Simulation summary

Crystal; Space group; Case; experiment; Theory; Remark; Highest zone-center phonon frequency [cm⁻¹]
GaIn4As5; Imm2; [100] axis strained by -3%, remaining dimensions unchanged; unstrained In0.8Ga0.2As (alloy, F-43m): highest zone-centre phonon = 250 cm⁻¹ (far-infrared reflectivity); PET-OMAD-S (machine-learned potential); without LO-TO splitting; 249
Ga2SiSe; I-42d; -; -; DFT (LDA); without LO-TO splitting; 415
Hg6SeTe5; P-4m2; -; -; DFT (PBEsol); without LO-TO splitting; 147
Sn2ZrHf3; P-4m2; -; -; DFT (PBEsol); without LO-TO splitting; 230
GaGeP; P3m1; -; -; Hartree-Fock+SOC; without LO-TO splitting; 415
GaAgFr2F6; Fm-3m; under biaxial strain of +1.5% in the (111) plane, other dimensions fixed; -; PET-MAD-S 1.6 (machine-learned potential); without LO-TO splitting; 460
AuInAs2; P2/m; -; -; DFT (PBEsol); without LO-TO splitting; 219
BaHgBiH; P4/nmm; -; -; DFT (LDA); without LO-TO splitting; 672